According to DFT-PBEsol, monoclinic ordered CrTe₁.₅Se₀.₅ (P2₁) has a magnetization M of 0.77 μ_B/atom.
At the r2SCAN+rVV10 level, HfFe4Pd (F-43m) (+6.75% shear strain between [110] and [001]) shows a magnetization M of 1.59 μ_B/atom.
At the DFT (LDA) level, Li3CeBi2 (P-3m1) (+1.5% biaxial strain in the (10-10) plane, other dimensions held) shows a magnetization M of 0.16 μ_B/atom.
According to SCAN+rVV10, MnNiPdSe6 (P312) (remark: not the ground state) has a magnetization M of 0.36 μ_B/atom.
According to DFT (LDA), cubic CaMnCr₄Se₈ (F-43m) (+1% strain along the [111] axis, no transverse cell relaxation) has a magnetization M of 1.21 μ_B/atom.
At the PBEsol+U level, trigonal Cu₂CrO₂ (P-3m1) (remark: not the ground state) shows a magnetization M of 0.55 μ_B/atom.
At the v2-sregTM level, tetragonal NbVF₆ (I4/mmm) (+4.5% biaxial strain in (001), no Poisson relaxation) shows a magnetization M of 0.00 μ_B/atom.
At the DFT-PBEsol level, monoclinic CaFe₃ZnAl (P2/m) shows a magnetization M of 0.91 μ_B/atom.
In the lab, MnPt3 (Pm-3m) shows a net moment of 1.01 μB/atom (give or take 0.08, on a bulk sample). At the AM05 level, L12 MnPt3 (Pm-3m) (+2% biaxial strain in the (111) plane) shows a magnetization M of 1.06 μ_B/atom.
According to DFT-HSE06, cubic MnPdNi₄ (F-43m) has a magnetization M of 1.20 μ_B/atom.
According to r2SCAN+D3(BJ), trigonal Sn₃VS₇Te (P3m1) has a magnetization M of 0.10 μ_B/atom.
According to DFT-PBEsol, cubic Nb₃Co (Pm-3n) (same cell size and shape as Nb₃Rh) has a magnetization M of 0.00 μ_B/atom.
According to DFT-PBEsol, trigonal KRuF₆ (P312) has a magnetization M of 0.38 μ_B/atom.
According to DFT-HSE06, tetragonal MgMnCo₂ (P4/mmm) (-2.25% biaxial strain in (001), no Poisson relaxation) (remark: doubtful: it relaxed to a cell whose proportions differ from the given one's by over 8%) has a magnetization M of 1.88 μ_B/atom.
According to DFT-HSE06, cubic Mn₃Pt (Pm-3m) has a magnetization M of 3.32 μ_B/atom.
Experiment gives BiFeO3 (perovskite) a saturation moment per atom of 0.01 μB (in a saturating field, 5 K, weak ferromagnetism of canted antiferromagnet, epitaxial film, SQUID magnetometry). According to SCAN+rVV10, rhombohedral BiFeO₃ (under biaxial strain of -2% in the (0001) plane) has a magnetization M of 0.00 μ_B/atom.
According to optB88-vdW, trigonal CaCoPtO₆ (P312) has a magnetization M of 0.32 μ_B/atom.
According to r2SCAN+SOC, trigonal RuCo₃Ni₂ (P3m1) has a magnetization M of 1.18 μ_B/atom.
Measurements on LaMn2Si2 (I4/mmm) find a net moment of 0.688 μB/atom (give or take 0.08, the ferromagnetic component of a canted order, at 3 K, by neutron diffraction, on a powder). According to LAK, tetragonal LaMn₂Si₂ (I4/mmm) has a magnetization M of 1.58 μ_B/atom.
According to DFT (LDA), monoclinic VSeBr (P2₁/m) has a magnetization M of 0.66 μ_B/atom.
At the r2SCAN+rVV10 level, orthorhombic Zr₂MnCo₆Sn₃ (Immm) shows a magnetization M of 0.75 μ_B/atom.
At the WC level, monoclinic MnHgSeTe (Cm) shows a magnetization M of 0.00 μ_B/atom.
According to PBEsol+SOC, orthorhombic MgScCo₂Ni₂ (Imm2) has a magnetization M of 0.41 μ_B/atom.
At the r2SCAN+SOC level, MoPtTe4 (P-3m1) (remark: doubtful: the run may have ended in a false, metastable or unconverged electronic or spin state) shows a magnetization M of 0.00 μ_B/atom.